Computed values

InGa5Al2P2As6 (No. 42), -1.5% biaxial strain in the (001) plane by DFT-r2SCAN => theoretical minimum direct energy gap 1.304 eV
Ga2Sb2Se3Te3 (No. 10) by r2SCAN+D3(BJ) => DOS near E_F (about ±0.2 eV) 0.399 states/eV per atom
Nb6AlSn (Pm-3) by optB86b-vdW (remark: doubtful: it includes the strain energy of another functional's geometry) => formation energy from the elements -0.18 eV/atom
ZnIn2 (No. 225) by PET-OMat-S (machine-learned potential) => volume 24.7 Å³ per atom
gallium nitride (No. 136) by MACE-MPA-0 (machine-learned potential) => elastic stiffness coefficient c44 82.14 GPa, Poisson's ratio (Voigt–Reuss–Hill average) 0.253, Vickers hardness (empirical model) 12.27 GPa, longitudinal wave speed c_L in a polycrystal 6.547 km/s, polycrystalline transverse sound velocity 3.768 km/s, elastic Debye temperature θ_D 541.9 K; vs measured: GaN (P63mc): Poisson's ratio 0.183 (298 K), longitudinal speed of sound 7.799 km/s (single crystal, average of measured single-crystal elastic constants), transverse speed of sound 4.444 km/s (single crystal, average of measured single-crystal elastic constants); GaN (wurtzite, P63mc): microindentation hardness 10.2 GPa, Debye temperature 600 K
Cs4MgAs2 (No. 166) by DFT-r2SCAN => formation energy from the elements -0.55 eV/atom
FeGeAl (No. 107) by DFT-r2SCAN => volume 13.0 Å³ per atom
Hf2Ti4NiSb (Pm) by AM05 (remark: doubtful: it includes the strain energy of another functional's geometry) => formation energy from the elements -0.24 eV/atom
Li2CdGeS3Te (Cm) by DFT-HSE06 => theoretical VBM–CBM gap 2.37 eV
LaFe4Al8 (I4/mmm), -1.5% biaxial strain in the (001) plane by PBEsol+DMFT => largest screened d-shell local moment in the paramagnetic phase 1.008 Bohr magnetons, maximum short-time (τ = 0) d-shell moment 1.932 Bohr magnetons, quasiparticle mass renormalization 2.552
CuSnBi (R-3m), at 6 GPa by DFT (LDA) (remark: doubtful) => DOS near E_F (about ±0.2 eV) 0.371 states/eV per atom
TiRh (P4/mmm), +2% biaxial strain in the (001) plane by DFT-r2SCAN => a-axis lattice constant 3.000 Å, c 3.312 Å, mass density 8.401 g/cc, average distance from each atom to its closest neighbor 2.691 Å, smallest first-neighbour distance of titanium 2.691 Å, longest Ti–neighbour distance in the first coordination sphere 3.000 Å; vs measured: unstrained TiRh (CuAu type, P4/mmm): a = 4.173 Å; unstrained TiRh (phase not stated): density 8.31 g/cm³
LiSiNO (Pmmn) by DFT-r2SCAN => m_e* 0.54 m₀
TaMoAsP (No. 44), +1.5% uniaxial strain along [100] by DFT-r2SCAN => volume 16.0 Å³ per atom
MnFe2Pb3 (No. 65) by DFT-PBEsol (remark: without LO-TO splitting) => highest phonon wavenumber at q = 0 (without LO–TO splitting) 235 cm^-1
tungsten trioxide (No. 14) by DFT-PBEsol => a-axis lattice constant 5.344 Å, b lattice parameter 5.302 Å, c 7.707 Å, mass density 7.053 g/cc, average distance from each atom to its closest neighbor 1.810 Å, ∠(a, c) of the conventional cell 90.63 degrees; vs measured: WO3 (triclinic, P-1): density 7.16 g/cm³
HfSnS4 (No. 10), on the lattice of SnPtS4 by SCAN => DOS near E_F (about ±0.2 eV) 0.029 states/eV per atom
MoReSe4 (P21/m) by rev-vdW-DF2 => formation energy from the elements -0.42 eV/atom
MgTi3Fe8 (No. 160) by MACE-MPA-0 (machine-learned potential) (remark: without LO-TO splitting) => highest phonon wavenumber at q = 0 (without LO–TO splitting) 323 cm^-1
Sc2VAsO8 (No. 82), +2% uniaxial strain along [001], other dimensions held by MACE-MPA-0 (machine-learned potential) => energy relative to the unstrained structure 2.294 meV per atom, σ_uniaxial (tensile > 0) 3.249 GPa
Ti2CrRuN4 (No. 187) by HISS => volume 9.1 Å³ per atom
Mo2ZnC (R-3m) by DFT-r2SCAN => mass density 8.412 g/cc, average distance from each atom to its closest neighbor 2.272 Å, a-axis lattice constant 3.031 Å, c 20.05 Å, ⟨d⟩ from the Mo site to its 3 NNs 2.096 Å
Mg2Y3Al (No. 164) by WC => DOS near E_F (about ±0.2 eV) 0.994 states/eV per atom, shear modulus (VRH average) 29.50 GPa, aggregate Young's modulus Y (VRH) 74.34 GPa, elastic stiffness coefficient c11 109.3 GPa, elastic stiffness coefficient c12 30.83 GPa, elastic stiffness coefficient c13 16.13 GPa
TiAlMo5 (Fmm2) by BEEF-vdW => DOS near E_F (about ±0.2 eV) 0.753 states/eV per atom